1. monoclinic Br6Hg3Se2Zr (P21/c): a photodiode's simulation (drift-diffusion, with HSE06's gap and AMSET on r²SCAN's bands) PD bandwidth 0.84 GHz, efficiency-bandwidth product 0.84 GHz, photocurrent density at saturation 117.7 A/cm², quantum efficiency η at λ = 266 nm 100 %
2. olivine-type CaGaO4Y: DFT (r2SCAN) atomic volume 14.1 Å³/atom
3. wollastonite-1A (CaO3Si): r²SCANh atomic volume 13.2 Å³/atom; vs lab value: volume = 12.18 Å³/atom (diffraction)
4. tetragonal GaS3Y4 (I4/mmm): DFT (r2SCAN) bulk modulus K 84 GPa